Calculated properties

Q: What does DFT-r2SCAN give for hexagonal TaTi₂C₂Si in #187?
A: The lattice constant a is 3.104 Å, the lattice constant c is 17.66 Å, the density is 7.412 g/cm³ and the mean distance to the nearest neighbour is 2.233 Å.

Task: estimate the DFT-PBEsol result for orthorhombic InGa₃As₃Sb in #38.
Answer: formation energy -0.22 eV/atom

Task: estimate the DFT-PBEsol result for rhombohedral Cs₆OCl₄ in #167 (+1.6% [112̄0] uniaxial strain, lateral dimensions fixed).
Answer: energy relative to the unstrained cell 0.602 meV/atom and uniaxial stress, positive in tension 0.316 GPa

Q: What does DFT (LDA) give for tetragonal LaNi₂Ge₂ in #139 (remark: without LO-TO splitting)?
A: The highest zone-center phonon is 249 cm-1.

Task: estimate the MACE-MPA-0 (machine-learned potential) result for niccolite (NiAs) (-3% biaxial strain parallel to (0001), zero out-of-plane strain).
Answer: energy relative to the unstrained cell 30.24 meV/atom and mean in-plane stress, positive in tension -11.32 GPa

Task: estimate the PET-OMat-S (machine-learned potential) result for monoclinic PtPdTi₂Ge₄ in #6.
Answer: lowest optical phonon at the zone centre (negative if imaginary) 64.06 cm⁻¹

Q: What does PBE+U give for trigonal Ag₂Mn₂B₂O₇ in #163?
A: The calculated gap between filled and empty bands at the mesh's k-points, which can be wider than the band gap (0 if under 0.1 eV) is 0.00 eV.

Task: estimate the DFT-PBEsol result for tetragonal Sc₃Ga₂N₅ in #139.
Answer: volume 10.6 Å³/atom

Task: estimate the DFT (LDA) result for cubic SrHfO₃.
Answer: formation energy -3.77 eV/atom
Measurements on SrHfO3 (monoclinic) find a formation enthalpy of -1783.6 kJ/mol, or -3.6972 eV/atom (298 K).

Q: What does rev-vdW-DF2 give for hexagonal Ga₂BiBr in #187?
A: The density of states within about 0.2 eV of the Fermi level is 0.260 states/eV per atom.

Task: estimate the DFT-PBEsol result for monoclinic Hf₃Si₄Ge₇ in #8.
Answer: density 7.396 g/cm³, mean distance to the nearest neighbour 2.508 Å, lattice constant a 12.37 Å, lattice constant b 3.737 Å, lattice constant c 11.26 Å and β of the conventional cell 94.12 °

Q: What does DFT (LDA) give for 4H-SiC in P63mc (-1.5% biaxial strain in the (0001) plane)?
A: The volume is 9.9 Å³/atom.
Experiment gives unstrained SiC (R3m) a volume of 10.35 Å³/atom (diffraction).

Q: What does PBE+D3(BJ) give for ScB5N6 in P-6m2?
A: The density of states within about 0.4 eV of the Fermi level is 0.120 states/eV per atom.

Task: estimate the TPSS result for orthorhombic Nb₃V₃SnGe in #25 (uniaxial [010] strain of -2.4%).
Answer: density of states within about 0.2 eV of the Fermi level 1.291 states/eV per atom

Task: estimate the DFT (LDA) result for hexagonal La₈Se in #189.
Answer: calculated band gap 0.00 eV

Task: estimate the DFT-r2SCAN result for monoclinic K₃V₈O₁₇ in #8.
Answer: largest spin moment on one atom 1.700 μB

Q: What does rVV10 give for Ga2NP in P-6m2 (remark: doubtful)?
A: The lattice constant c is 6.462 Å.

Q: What does DFT-PBE give for trigonal Mg₂AsCl in #156?
A: The formation energy is -1.03 eV/atom.

Q: What does rev-vdW-DF2 give for monoclinic Ge₄SSe₂Te in #6 (biaxially strained by -0.5% in the (001) plane)?
A: The volume is 23.9 Å³/atom.

Task: estimate the rVV10 result for tetragonal CaSn₂ZnO₄ in #99.
Answer: formation energy -1.75 eV/atom

Q: What does PBE+D3(BJ) give for a sheet of Sb4S3Te3 (+0.5% biaxial strain in its plane) (remark: doubtful)?
A: The hole mass (harmonic mean over directions) is 0.422 m_e.

Q: What does DFT (LDA) give for a sheet of Mo3S4Se2 (-1% biaxial strain in its plane) (remark: doubtful)?
A: The ionization potential is 6.17 eV.

Task: estimate the DFT-PBEsol result for HfCr4C5 in R-3m.
Answer: density 8.204 g/cm³, mean distance to the nearest neighbour 2.057 Å, lattice constant a 2.972 Å, lattice constant c 35.45 Å and mean distance from the Cr site to its 6 nearest neighbours 2.050 Å

Task: estimate the PET-OMat-S (machine-learned potential) result for orthorhombic WTiC in #33.
Answer: volume 12.6 Å³/atom

Task: estimate the DFT-PBEsol result for a 2D sheet of BiSbSTe₂ (remark: doubtful).
Answer: ionization potential 4.97 eV

Q: What does DFT-PBE give for monoclinic Ca₂FeSbO₆ in #11 (remark: not the ground state)?
A: The density of states within about 0.4 eV of the Fermi level is 0.190 states/eV per atom, the spin polarisation near the Fermi level is -46.10 % and the largest spin moment on one atom is 3.821 μB.

Task: estimate the PW91 result for trigonal Hf₂NbN₃ in #164 (same cell size and shape as Hf₂ZrN₃).
Answer: calculated band gap 0.00 eV

Task: estimate the DFT-PBEsol result for orthorhombic CsPbBr₃ in #38 (uniaxial [010] strain of -1.2%).
Answer: longest distance from Br to its first shell of neighbours 2.985 Å and mean transverse strain 0.227 %

Q: What does DFT (LDA) give for rhombohedral MgZnSe₂ in #160?
A: The formation energy is -0.93 eV/atom.

Q: What does DFT-PBEsol give for tetragonal WMoO₆ in #103 (biaxially strained by -0.8% in the (001) plane)?
A: The lattice constant a is 5.158 Å, the lattice constant c is 7.999 Å, the density is 5.864 g/cm³, the mean distance to the nearest neighbour is 1.809 Å, the shortest distance from W to its first shell of neighbours is 1.748 Å and the longest distance from W to its first shell of neighbours is 1.894 Å.

Q: What does MACE-MPA-0+D3(BJ) (machine-learned potential) give for Al4TeSe2S in P3m1 (on the lattice of Ga4TeSe2S)?
A: The bulk modulus is 26 GPa.

Task: estimate the rev-vdW-DF2 result for monoclinic Sn₃GeO₄ in #8 (uniaxial [001] strain of +1%).
Answer: energy relative to the unstrained cell 0.411 meV/atom and uniaxial stress, positive in tension 0.272 GPa